First-principles data

Al5PAs4 (space group I-4)
functional: r2SCAN
calculated widest gap in the density of states around EF: 1.815 eV
calculated electronic gap between occupied and empty levels: 1.815 eV

HfTiO4 (space group P21/m), N dopant on an O site (site 1 of 4), on 1 of 16 sublattice sites
functional: rev-vdW-DF2
calculated widest gap in the density of states around EF: 2.437 eV
calculated electronic gap between occupied and empty levels: 0.505 eV
measured: HfTiO4 (orthorhombic, Pbcn): optical gap 3.42 eV (film, as deposited, indirect allowed transition, XPS Hf:Ti 0.48:0.52, optical absorption)

HfTi3O8 (space group P2)
functional: PBEsol
calculated widest gap in the density of states around EF: 2.747 eV
calculated electronic gap between occupied and empty levels: 2.747 eV

WZ InP
functional: HSE06
calculated widest gap in the density of states around EF: 1.805 eV
calculated electronic gap between occupied and empty levels: 1.805 eV
measured: InP (P63mc): band gap 1.42 eV (nanostructure, 300 K, photoluminescence)

ZnTe (space group F-43m)
functional: HSE06
calculated widest gap in the density of states around EF: 2.052 eV
calculated electronic gap between occupied and empty levels: 2.052 eV
measured: band gap 2.2 eV (cubic, 298 K)

Sc3In3GaN7 (space group Cm), neutral In vacancy (site 1 of 3), 42-atom cell
functional: rSCAN
remark: doubtful: the moment doesn't fit the electron count, so bands are partly filled on this k-mesh
calculated widest gap in the density of states around EF: 1.375 eV
calculated electronic gap between occupied and empty levels: 0.000 eV

Zn16Ga2Se3S6Te9 (space group Cm), dopants on mutually distant sites
functional: HSE06
calculated widest gap in the density of states around EF: 1.303 eV
calculated electronic gap between occupied and empty levels: 1.303 eV

spinel MnRh2O4, neutral vacancy on the Rh sublattice, 28-atom simulation cell
functional: PBE
calculated widest gap in the density of states around EF: 0.256 eV
calculated electronic gap between occupied and empty levels: 0.000 eV